Simulation summary

crystal  symmetry  observed  method  result
SiO2: α-quartz with 2 C and 1 N added, and 2 O removed, in charge state +1, structure f2e5cb  -  -  Ours   (PBEsol)  energy referenced to the starting point -4.26 eV
LiMgPd  P4mm  -  DFT (r2SCAN)  formation energy -0.45 eV/atom
LaY2O3Br3  C2/m  -  r²SCAN+rVV10  self-trapping energy for holes 0.40 eV; depth of the in-gap state of the self-trapped hole 1.50 eV
MgHg2  I4/mmm  -  DFT (r2SCAN)  calculated density 10.86 g/cm³; ΔE vs. competing phases 16 meV atom⁻¹; energy of cohesion 1.01 eV/atom; DOS(EF) 0.25 per eV per atom
ZrTeSe (1 0 0)  F-43m  -  r²SCAN+rVV10  E_vac − EF 5.34 eV
dimer-reconstructed HO–Si(CH2)–O–Si–CCH surface (strain: +1.5%)  -  -  Quantum ESPRESSO (PBE, equivalent core)  O 1s CLS 0.25 eV; right-atom Si 2p core level shift 1.46 eV
In2GaAlO6  P-6m2  -  r²SCAN+rVV10  magnetic moment per atom 0.00 μB/atom
PbFCl-type calcium hydride chloride  P4/nmm  formation enthalpy -504.2 kJ/mol (at 298 K)  r²SCAN+rVV10  formation energy -1.81 eV/atom
BP, doped with 10^19 cm⁻³ Be, grown at 975 °C with anion share 0.5  -  -  Ours   (r²SCAN)  log₁₀ of the hole density in cm⁻³ 18.85; supersaturation Δμ 0.0793 eV
GaO(OH)  P21/c  GaO(OH) (Pnma): band gap 4.9 eV (nanostructure, UV-vis absorption)  hybrid DFT (HSE06)  theoretical E_gap 5.16 eV
(111) diamond surface with 2/3 ML N and 1/3 ML Cl coverage at a strain of +1.5%  -  -  Ours   (r²SCAN)  ionization energy 6.82 eV; electron affinity energy 2.54 eV
WFeP2  P6_3/mmc  -  DFT (r2SCAN)  atomic volume 13.4 Å^3/atom